[r2SCAN] TeO2 (Pbcn): ΔH_f = -1.04 eV atom⁻¹ [experiment: TeO2 (P41212): formation enthalpy = -323.42 kJ/mol (298 K)]
[HSE06] RaTeI (P21/c): calculated smallest direct gap = 1.87 eV
[r2SCAN] alpha-Y2TiO5: mass density = 4.74 g/cm^3, energy above the convex hull of competing phases = -20 meV per atom, E_coh = 7.13 eV atom⁻¹
[phonons alone in PBEsol, at 300 K] LiCa2Pt2 (Immm): 300 K mean free path of conduction electrons = 22.8 nm
[PBEsol] SnClF (P4/nmm): volume = 19.0 Å³/atom [experiment: SnClF (Pnma): volume = 22.59 Å³/atom (diffraction)]
[r2SCAN] Ni3InSnS2 (R-3m): magnetic moment = 0.00 μ_B/atom
[HSE06] Al2SeS4 (I4/m): calculated smallest direct gap = 3.29 eV
[r2SCAN+rVV10] Si3(BO3)4 (I-43d): mass density = 2.08 g/cm^3, energy above the convex hull of competing phases = 50 meV per atom, E_coh = 6.64 eV atom⁻¹
[HSE06, of the electrons alone, at long wavelengths] Rb2LiSc(BO3)2 (P-3m1): Δn = 0.098, refractive index = 1.721
[r2SCAN+U] TlMnIO6 (P312): ΔH_f = -0.99 eV atom⁻¹
[r2SCAN+rVV10] BaCdSiTe4 (I-4): mass density = 5.26 g/cm^3, energy above the convex hull of competing phases = 19 meV per atom, E_coh = 3.43 eV atom⁻¹
[r2SCAN] NdRh3B (Pm-3m) (remark: 4f levels left out): calculated band gap E_g = 0.00 eV